Experiment gives CoPt (P4/mmm) an ordered moment of 1.7 μB (for Co, on a powder). r2SCAN meta-GGA gives L10 CoPt (+2% uniaxial strain along [001]) a density of states within about 0.2 eV of the Fermi energy of 0.731 states/eV per atom, a mean magnitude of the group velocity on the Fermi surface of 4.771 10⁵ m/s, a DOS spin polarization near E_F of -58.56 %, a largest atomic spin magnetic moment of 2.172 μ_B, a strain-induced change in total energy of 3.547 meV atom⁻¹ and a uniaxial tensile stress (negative in compression) of 4.211 GPa.

GGA-PBEsol predicts that tetragonal Ag3BiTe4 (I-42m) has a density of states within about 0.2 eV of the Fermi energy of 0.577 states/eV per atom, a modulus of rigidity (Hill average) of 8.86 GPa, a Hill Young's modulus E_H of 24.99 GPa, a C11 of 54.65 GPa, a C12 of 43.39 GPa and a C13 of 42.65 GPa.

GGA-PBEsol predicts that cubic PdCu4Sn (F-43m) has a density of states within about 0.2 eV of the Fermi energy of 0.484 states/eV per atom, an orientationally averaged unscreened plasma frequency of 5.977 eV and an orientationally averaged ρλ figure of merit of 9.175 10⁻¹⁶ Ω m².

DFT-LDA predicts that tetragonal Ca4AuCu (I422) has a density of states within about 0.2 eV of the Fermi energy of 0.751 states/eV per atom.

GGA-PBEsol predicts that YAgSi (P63mc) (on the lattice of YAgGe) has a density of states within about 0.2 eV of the Fermi energy of 0.167 states/eV per atom, an orientationally averaged unscreened plasma frequency of 1.860 eV, a basal-plane Drude plasma energy ħω_p of 2.079 eV, a ħω_p,c of 1.317 eV, an orientationally averaged ρλ figure of merit of 68.03 10⁻¹⁶ Ω m² and a basal-plane ρλ of 56.48 10⁻¹⁶ Ω m².

mBEEF predicts that orthorhombic Mn2Fe3 (Fmmm) (at 12 GPa) has a density of states within about 0.2 eV of the Fermi energy of 0.840 states/eV per atom, a DOS spin polarization near E_F of 39.83 % and a largest atomic spin magnetic moment of 2.319 μ_B.

HISS gives tetragonal Al3N2Sb (I-4m2) a density of states within about 0.2 eV of the Fermi energy of 0.270 states/eV per atom.

r2SCAN+SOC predicts that NbSnSSe3 (P3m1) has a density of states within about 0.2 eV of the Fermi energy of 0.415 states/eV per atom.

HSE06 hybrid DFT gives tetragonal MgGa2Si2 (I4/mmm) a density of states within about 0.2 eV of the Fermi energy of 0.310 states/eV per atom.

GGA-PBEsol gives Ru7Pd (Im-3m) a density of states within about 0.2 eV of the Fermi energy of 1.964 states/eV per atom.

LDA+SOC predicts that hexagonal BaHfAu2Ga2 (P-6m2) has a density of states within about 0.2 eV of the Fermi energy of 0.512 states/eV per atom.

HSE06 hybrid DFT gives tetragonal AgInSn2 (P4/mmm) (+4.5% shear strain between [100] and [001]) a density of states within about 0.2 eV of the Fermi energy of 0.329 states/eV per atom, a mean magnitude of the group velocity on the Fermi surface of 10.20 10⁵ m/s and a shear stress of 0.463 GPa.

revTPSS gives HfMoSe3Te (P3m1) (on the lattice of TiMoSe3Te) a density of states within about 0.2 eV of the Fermi energy of 0.236 states/eV per atom.

HSE06 hybrid DFT predicts that trigonal ordered PtSi0.5Ge1.5 (P3m1) has a density of states within about 0.2 eV of the Fermi energy of 0.287 states/eV per atom.

HSE06 hybrid DFT gives tetragonal Zr4N3 (I4/mmm) a density of states within about 0.2 eV of the Fermi energy of 0.370 states/eV per atom.

GGA-PBEsol gives rhombohedral LaNiCuZn (R3m) (on the lattice of YNiCuZn) a density of states within about 0.2 eV of the Fermi energy of 0.643 states/eV per atom, a mean magnitude of the group velocity on the Fermi surface of 4.220 10⁵ m/s, an orientationally averaged unscreened plasma frequency of 4.786 eV, a basal-plane Drude plasma energy ħω_p of 5.385 eV, a ħω_p,c of 3.275 eV and an orientationally averaged ρλ figure of merit of 10.56 10⁻¹⁶ Ω m².

GGA-PBEsol predicts that HfTa3CN3 (P3m1) has a density of states within about 0.2 eV of the Fermi energy of 0.362 states/eV per atom, a modulus of rigidity (Hill average) of 182.0 GPa, a Hill Young's modulus E_H of 461.7 GPa, a C11 of 609.5 GPa, a C12 of 194.6 GPa and a C13 of 191.8 GPa.

GGA-PBEsol predicts that rhombohedral ordered In1.5Al0.5Se3 (R3) (+1.5% biaxial strain in the (0001) plane) has a density of states within about 0.2 eV of the Fermi energy of 0.126 states/eV per atom, a strain-induced change in total energy of 4.262 meV atom⁻¹ and an average in-plane stress (tensile positive) of 1.854 GPa.

DFT-LDA predicts that tetragonal Sc2ZrAlC (P4/mmm) has a density of states within about 0.2 eV of the Fermi energy of 0.386 states/eV per atom.

r2SCAN meta-GGA predicts that orthorhombic RhPt5 (Cmmm) (+1.5% biaxial strain in the (010) plane) has a density of states within about 0.2 eV of the Fermi energy of 1.812 states/eV per atom, a strain-induced change in total energy of 5.558 meV atom⁻¹ and an average in-plane stress (tensile positive) of 3.769 GPa.

r2SCAN meta-GGA predicts that tetragonal CaTiNbIr2 (I-4m2) has a density of states within about 0.2 eV of the Fermi energy of 0.573 states/eV per atom, an orientationally averaged unscreened plasma frequency of 3.354 eV, a basal-plane Drude plasma energy ħω_p of 3.234 eV, a ħω_p,c of 3.582 eV, an orientationally averaged ρλ figure of merit of 18.36 10⁻¹⁶ Ω m² and a basal-plane ρλ of 20.47 10⁻¹⁶ Ω m².

r2SCAN+SOC predicts that TiTa4 (R-3m) (-3.6% biaxial strain in the (0001) plane, other dimensions held) has a density of states within about 0.2 eV of the Fermi energy of 1.405 states/eV per atom, a strain-induced change in total energy of 63.36 meV atom⁻¹ and an average in-plane stress (tensile positive) of -17.21 GPa.

optB88-vdW+SOC predicts that tetragonal WPtRh (P4/nmm) (on the lattice of WPtCu) has a density of states within about 0.2 eV of the Fermi energy of 1.155 states/eV per atom.

rSCAN gives hexagonal Mo4ZnGeC2 (P-6m2) a density of states within about 0.2 eV of the Fermi energy of 0.463 states/eV per atom.

WC gives MnNi2 (Fd-3m) (remark: not the ground state) a density of states within about 0.2 eV of the Fermi energy of 0.961 states/eV per atom, a DOS spin polarization near E_F of -54.89 % and a largest atomic spin magnetic moment of 3.712 μ_B.

GGA-PBEsol gives rhombohedral Zn5Pb (R32) (on the lattice of Ni5Pb) a density of states within about 0.2 eV of the Fermi energy of 0.293 states/eV per atom.

r2SCAN meta-GGA predicts that trigonal GaGe5 (P-3m1) has a density of states within about 0.2 eV of the Fermi energy of 0.440 states/eV per atom, an orientationally averaged unscreened plasma frequency of 11.72 eV, a basal-plane Drude plasma energy ħω_p of 12.02 eV, a ħω_p,c of 11.09 eV, an orientationally averaged ρλ figure of merit of 5.630 10⁻¹⁶ Ω m² and a basal-plane ρλ of 5.267 10⁻¹⁶ Ω m².

r2SCAN+D3(BJ)-ATM+SOC predicts that trigonal InB3P2As2 (P3m1) has a density of states within about 0.2 eV of the Fermi energy of 0.159 states/eV per atom.

DFT-LDA predicts that rhombohedral Mo2Ru4AgAl (R-3m) (-2.4% uniaxial strain along [0001]) has a density of states within about 0.2 eV of the Fermi energy of 0.365 states/eV per atom.

vdW-DF-cx predicts that Ta2MoNi (P4/mmm) has a density of states within about 0.2 eV of the Fermi energy of 0.929 states/eV per atom and a mean magnitude of the group velocity on the Fermi surface of 3.309 10⁵ m/s.

r2SCAN meta-GGA gives Sc2S (P-3m1) a density of states within about 0.2 eV of the Fermi energy of 1.002 states/eV per atom, a mean magnitude of the group velocity on the Fermi surface of 2.328 10⁵ m/s, an orientationally averaged unscreened plasma frequency of 2.951 eV, a basal-plane Drude plasma energy ħω_p of 2.850 eV, a ħω_p,c of 3.145 eV and an orientationally averaged ρλ figure of merit of 15.93 10⁻¹⁶ Ω m².

r2SCAN meta-GGA gives BaCuInSi2 (I-4m2) (on the lattice of BaCuAlSi2) a density of states within about 0.2 eV of the Fermi energy of 0.182 states/eV per atom.